Simulation summary

compound & symmetry & system & method & remark & result & experimental value \\
\hline
CsMnZrF$_7$ & Cmcm, no. 63 & - & r2SCAN meta-GGA & - & magnetization M 0.50 μB/atom & - \\
Li4PdCdAl2 & R3m & - & PET-OMAD-S (machine-learned potential) & without LO-TO splitting & maximum zone-center phonon frequency (no LO-TO splitting) 409 cm⁻¹ & - \\
MgGeO$_2$ & P4mm, no. 99 & in the MgSnO$_2$ lattice & rev-vdW-DF2 & - & computed direct band gap 2.377 eV & - \\
α-magnesium antimonide & - & -3% (10$\bar{1}$0) biaxial strain & LAK & - & computed direct band gap 1.401 eV & - \\
chromium nitride (CrN) & P6$_3$/mmc, no. 194 & - & DFT-LDA & - & ρ 7.169 g/cm^3; average nearest-neighbour interatomic distance 1.978 Å; cell length a 2.636 Å; lattice parameter c 10.16 Å; average distance from the Cr site to its 6 nearest neighbors 1.982 Å & CrN (fcc, Fm-3m): density 6.12 g/cm³ \\
CuScAsCl & - & two-dimensional structure & DFT-LDA & - & cell length a 3.727 Å; average nearest-neighbour interatomic distance 2.425 Å; distance between the outermost atomic planes 3.962 Å & - \\
ordered Ba$_{0.75}$Sr$_{0.25}$O & Pm$\bar{3}$m, no. 221 & +4.5% strain along the [001] axis, no transverse cell relaxation & MACE-MPA-0 (machine-learned potential) & - & strain energy E$_s$ 13.26 meV per atom; stress along the uniaxial loading direction (positive for tension) 4.074 GPa & - \\
Al$_4$N$_3$P & P3m1, no. 156 & - & PBE+D3(BJ) & doubtful: the cell may not be fully relaxed & mean atomic volume 17.2 Å^3/atom & - \\
magnesium sulfide (MgS) & P3m1, no. 156 & +1% (0001) biaxial strain & DFT (PBE) & - & cell length a 4.074 Å; lattice parameter c 26.04 Å; ρ 2.000 g/cm^3; average nearest-neighbour interatomic distance 2.471 Å; smallest first-neighbour distance of sulfur 2.464 Å; maximum first-shell bond length around sulfur 2.481 Å & unstrained MgS (cubic, Fm-3m): density 2.68 g/cm³ (298 K) \\
tetragonal zircon bismuth vanadate & I4$_1$/amd, no. 141 & 12 GPa & DFT (PBEsol) & - & softest optical mode frequency at q = 0 (negative if unstable) -97.63 cm⁻¹; mean clamped-ion dielectric constant 6.190; zero-frequency electronic refractive index (directional average) 2.488; optical birefringence (extraordinary minus ordinary) 0.391 & BiVO4 (phase not stated) at ambient pressure: refractive index 2.45 (single crystal, at 670 nm, mean refractive index) \\
Hf$_2$V$_2$Si$_3$Ge & Pm, no. 6 & - & PET-MAD-S 1.6 (machine-learned potential) & - & softest optical mode frequency at q = 0 (negative if unstable) 118.2 cm⁻¹ & - \\
ScTaO4 & P-1 & +0.5% uniaxial strain along [100] & DFT (PBEsol) & - & cell length a 5.000 Å; cell parameter along the b axis 5.105 Å; lattice parameter c 5.180 Å; ρ 7.397 g/cm^3; average nearest-neighbour interatomic distance 1.985 Å; smallest first-neighbour distance of scandium 2.064 Å & - \\
Ca$_2$IrNiO$_6$ & P2$_1$/c, no. 14 & - & r2SCAN meta-GGA & - & magnetization M 0.05 μB/atom & - \\
ordered Ge$_{0.5}$Si$_{0.5}$O$_2$ & C2, no. 5 & +0.75% (001) biaxial strain & PET-OMat-S (machine-learned potential) & - & strain energy E$_s$ 0.415 meV per atom; average in-plane normal stress (+ tensile, − compressive) 0.523 GPa & - \\
Sr$_2$TiSnO$_6$ & Fm$\bar{3}$m, no. 225 & - & LAK & doubtful & electron band mass 3.41 mₑ & - \\
SnSi$_2$ & Imm2, no. 44 & - & LAK & - & ΔE$_f$ 0.16 eV/atom & - \\
NbPt$_2$S$_2$Te$_4$ & P3m1, no. 156 & -1% (0001) biaxial strain & PBE+D3(BJ) & - & mean atomic volume 22.4 Å^3/atom & - \\
ordered Hf$_{0.5}$Zr$_{0.5}$S$_2$ & P$\bar{3}$m1, no. 164 & in the HfTiS$_4$ lattice & PBE+D3(BJ) & - & single-crystal elastic constant C33 81.99 GPa; single-crystal elastic constant C44 20.25 GPa; ν (Hill average) 0.239 & - \\
Ga3P2As & Cc & -1% biaxial strain in the (001) plane & DFT (PBEsol) & - & cell length a 6.678 Å; cell parameter along the b axis 11.57 Å; lattice parameter c 6.765 Å; ρ 4.656 g/cm^3; average nearest-neighbour interatomic distance 2.354 Å; smallest first-neighbour distance of gallium 2.336 Å & - \\
CdCoO$_3$ & P4/mmm, no. 123 & - & DFT (PBEsol) & - & magnetization M 0.48 μB/atom & - \\
ε-ZrH2 & I4/mmm & - & DFT (PBEsol) & - & mean atomic volume 9.0 Å^3/atom & volume 9.25 Å³/atom (diffraction) \\
KLaTi$_2$O$_6$ & Fm$\bar{3}$m, no. 225 & - & r2SCAN meta-GGA & - & ΔE$_f$ -3.30 eV/atom & - \\
Lu$_4$Ti$_3$O$_{12}$ & R$\bar{3}$, no. 148 & -3% (0001) biaxial strain & mBJ & doubtful & hole effective mass (harmonic mean over directions) 2.406 mₑ & - \\
lead(II) oxide (PbO) & Pmn2$_1$, no. 31 & -0.8% (010) biaxial strain & DFT-LDA & doubtful; without LO-TO splitting & maximum zone-center phonon frequency (no LO-TO splitting) 416 cm⁻¹ & - \\